Computed values

rVV10 run on C16H22O8 in #2 finished: formation energy = -0.45 eV/atom
PBEsol run on chalcopyrite CuGaS2 in I-42d finished: volume = 18.2 Å³/atom; vs expt.: volume 18.75 Å³/atom (diffraction)
PBEsol run on AuAgPdSn in #40 finished: volume = 17.3 Å³/atom
HSE06 run on PtCuGaAl in F-43m finished: lowest optical phonon at the zone centre (negative if imaginary) = 93.38 cm⁻¹
DD-PBE0 run on C10H18Br2N4S2Sn in #2, external pressure of 2 GPa finished: theoretical band gap = 5.46 eV
r2SCAN run on LiMnIrO6 in #163 (remark: doubtful) finished: formation energy = -1.27 eV/atom
Stillinger-Weber (force field) run on Hg4ZnSe2Te3 in R3m, +1.5% shear strain between [0001] and [1-100] finished: energy relative to the unstrained cell = 0.332 meV/atom, shear stress = 0.236 GPa
r2SCAN run on WNi7 in #187, uniaxial strain ∥ [1-100]: +3%, transverse dimensions constant finished: mean distance to the nearest neighbour = 2.487 Å, shortest distance from Ni to its first shell of neighbours = 2.466 Å, longest distance from Ni to its first shell of neighbours = 2.607 Å